Computed values

Compound & Symmetry & Case & Theory & Remark & Result & measured \\
\hline
LiMg2Pd & Fm-3m & - & DFT-PBE & - & density of states within about 0.2 eV of the Fermi level 0.405 states/eV per atom; mean Fermi velocity 8.290 10⁵ m/s & - \\
ordered Ta0.2Nb0.8C & P-6m2 & - & PET-OMat-S (machine-learned potential) & - & shear modulus (Hill average) 85.77 GPa; Young's modulus (Hill average) 232.4 GPa; elastic constant C11 416.0 GPa; elastic constant C12 174.2 GPa; elastic constant C13 168.2 GPa; elastic constant C33 570.5 GPa & - \\
Zn2CdO3 & Cmc21 & +3% biaxial strain in the (001) plane, other dimensions held & GLLB-SC & - & calculated smallest direct gap 1.580 eV & - \\
α-caesium lead bromide & - & at 1.5 GPa & DFT (LDA) & - & electron effective mass 0.18 m_e & - \\
Fe5Rh4Ir & P4/m & - & DFT-PBE & - & density 10.75 g/cm³; mean distance to the nearest neighbour 2.604 Å; lattice constant a 6.730 Å; lattice constant c 3.013 Å; mean distance from the Ir site to its 8 nearest neighbours 2.607 Å & - \\
Au3Fe & C2/m & - & DFT-PBEsol & - & formation energy 0.1 eV/atom & - \\
kyawthuite (bismuth antimonate) & - & +2% biaxial strain in the (001) plane & DFT-PBEsol & - & lattice constant a 12.24 Å; lattice constant b 5.035 Å; lattice constant c 5.405 Å; density 8.223 g/cm³; mean distance to the nearest neighbour 2.030 Å; shortest distance from Bi to its first shell of neighbours 2.180 Å & BiSbO4 (C2/c): b = 4.889 Å (powder XRD, on the paper's own axes) \\
TaRuNiAl & P4mm & - & PET-OMat-S (machine-learned potential) & - & lowest optical phonon at the zone centre (negative if imaginary) 131.8 cm⁻¹ & - \\
Bi2FeAlO6 & R3 & - & DFT (LDA) & not the ground state & largest spin moment on one atom 3.884 μB & - \\
RuCoPt2Si8 & P2/m & at 2.5 GPa & revTPSS & - & density of states within about 0.4 eV of the Fermi level 0.282 states/eV per atom & - \\
4H-zinc monosulfide & P63mc & +0.75% biaxial strain in the (0001) plane & Stillinger-Weber (force field) & - & volume 20 Å³/atom & unstrained ZnS (4-layer polytype, P63mc): volume 19.81 Å³/atom (diffraction) \\
ZrMoP2 & Imm2 & +0.5% uniaxial strain along [001] & DFT-PBEsol & - & longest distance from P to its first shell of neighbours 2.620 Å; mean transverse strain -0.149 % & - \\
Rb & P1 & - & DFT-PBE & - & volume 91 Å³/atom & Rb (Im-3m): volume 88.14 Å³/atom (77 K, diffraction) \\
Y2HgZrO6 & P21/c & - & DFT-PBEsol & - & hole mass (harmonic mean over directions) 1.541 m_e & - \\
ordered InP0.5Sb0.5 & P-4m2 & - & RPBE & doubtful: it includes the strain energy of another functional's geometry & formation energy 0.2 eV/atom & - \\
ReO3-type tungstia & - & -2% uniaxial strain along [110] & DFT-PBE & - & energy relative to the unstrained cell 4.065 meV/atom; uniaxial stress, positive in tension -4.547 GPa & - \\
Hf3TiAl2C2 & P3m1 & - & LAK & doubtful: it includes the strain energy of another functional's geometry & formation energy -0.7 eV/atom & - \\
wurtzite magnesium telluride & - & +1.2% biaxial strain in the (0001) plane & DFT-PBE & - & energy relative to the unstrained cell 1.645 meV/atom; mean in-plane stress, positive in tension 0.703 GPa & - \\
ordered Ga0.75Al0.25N & Cm & - & HSE06@PBE & - & calculated smallest direct gap 3.735 eV & Ga0.75Al0.25N (alloy, P63mc): band gap 3.95 eV (film, 106 nm, 300 K, spectroscopic ellipsometry) \\
cubic SnTiO3 & Pm-3m & - & DFT-PBEsol & - & formation energy -2.3 eV/atom & - \\
cubic barium zirconium oxide & Pm-3m & started as R3m & DFT-PBEsol & - & static dielectric constant 75 & static permittivity 43 (ceramic, at 1 MHz) \\
cubic strontium titanium trioxide & Pm-3m & +2% uniaxial strain along [001] & PET-OMat-S (machine-learned potential) & - & volume 12 Å³/atom & unstrained SrTiO3 (Pm-3m): volume 11.85 Å³/atom (diffraction) \\
Sr2BiNbO6 & P4/mmm & - & r2SCAN+rVV10 & doubtful: it includes the strain energy of another functional's geometry & formation energy -2.6 eV/atom & - \\
TiCoCuNi & P4mm & on the lattice of TiCoCuAl & DFT (LDA) & - & density of states within about 0.2 eV of the Fermi level 1.350 states/eV per atom; spin polarisation near the Fermi level -34.85 %; largest spin moment on one atom 0.952 μB & - \\
VIrO4 & I41md & - & PBE+U & - & magnetic moment 0.3 μB/atom & - \\
W2CoCu & P4/mmm & - & DFT-r2SCAN & - & calculated band gap 0.0 eV & - \\
MgInAlO4 & R3m & +2% uniaxial strain along [1-100], other dimensions held & DFT-PBEsol & - & mean distance to the nearest neighbour 1.952 Å; shortest distance from O to its first shell of neighbours 1.860 Å; longest distance from O to its first shell of neighbours 2.203 Å & - \\
WTe2 & - & sheet & LAK & - & mean in-plane Young's modulus of the sheet 84.40 N/m & - \\
HgZnSiSe2S2 & P-4 & -3% biaxial strain in the (110) plane & optB86b-vdW & - & hole mass (harmonic mean over directions) 0.557 m_e & - \\
MnNiS2 & Fd-3m & - & DFT (LDA) & - & magnetic moment 0.7 μB/atom & - \\
2H-CuScO2 & P63/mmc & - & DFT (LDA) & - & shear modulus (Hill average) 47.57 GPa; Young's modulus (Hill average) 130.0 GPa; elastic constant C11 232.7 GPa; elastic constant C12 79.77 GPa; elastic constant C13 121.9 GPa & - \\
MgAuGa & P-62m & - & DFT-r2SCAN & - & volume 18 Å³/atom & volume 17.62 Å³/atom (296 K, diffraction) \\